Calculated properties

At the PBE level, AgSn₂ (I4/mmm, No. 139) shows a volume of 24.3 Å³ per atom. At the SCAN level, Y3Ga2Al3N8 (Pm) shows a volume of 13.1 Å³ per atom. According to PBE, Ti3Ta3Al2C4 (P3m1) has a volume of 13.0 Å³ per atom. According to PBE, ordered Sc₀.₅In₀.₅N (R3̄m, No. 166) (+1% biaxial strain in the (0001) plane) has a volume of 12.5 Å³ per atom. At the PBE level, CuPt-ordered CuGaS₂ shows a volume of 17.9 Å³ per atom. In the lab, CuGaS2 (I-42d) shows a volume of 18.75 Å³/atom (diffraction). At the GFN1-xTB (tight binding) level, Cu (Fm-3m) (+2% biaxial strain in the (001) plane) shows a volume of 14.1 Å³ per atom. As measured, unstrained Cu (Fm-3m) has a volume of 11.79 Å³/atom (293 K, diffraction). According to PBE, high quartz (SiO₂) (-1.5% uniaxial strain along [0001]) has a volume of 14.0 Å³ per atom. When unstrained SiO2 (P6222) is measured, the volume is 13.23 Å³/atom (diffraction). At the PBEsol level, defect chalcopyrite ZnIn₂Se₄ (+2% biaxial strain in the (001) plane) shows a volume of 26.9 Å³ per atom. Experimentally, unstrained ZnIn2Se4 (I-4) has a volume of 26.60 Å³/atom (diffraction). According to optB88-vdW, ordered In₀.₅Ga₀.₅P₀.₅Sb₀.₅ (R3m, No. 160) (at 3 GPa) has a volume of 27.2 Å³ per atom. At the PET-MAD-S 1.6 (machine-learned potential) level, Cu₂S (I4₁/amd, No. 141) (+2.25% biaxial strain in the (001) plane) shows a volume of 15.4 Å³ per atom. When unstrained Cu2S (P43212) is measured, the volume is 15.02 Å³/atom (diffraction). At the SevenNet-0 (machine-learned potential) level, V₂CO (P6̄m2, No. 187) shows a volume of 10.8 Å³ per atom. According to PBE+D3(BJ), NbMo₂ReS₈ (P6̄m2, No. 187) has a volume of 17.6 Å³ per atom. According to EAM (force field), B2 AuMg (+3.6% uniaxial strain along [001]) has a volume of 19.0 Å³ per atom. Measurements on unstrained AuMg (Pm-3m) find a volume of 17.31 Å³/atom (diffraction). According to PET-OMat-S+D3(BJ) (machine-learned potential), BeBrCl (Ima2, No. 46) (+2% uniaxial strain along [001]) has a volume of 24.6 Å³ per atom. At the LDA level, Cd₄SnS₃Te₂ (I4mm, No. 107) shows a volume of 23.0 Å³ per atom. According to SCAN, L10 NiPt (P4/mmm, No. 123) has a volume of 12.7 Å³ per atom.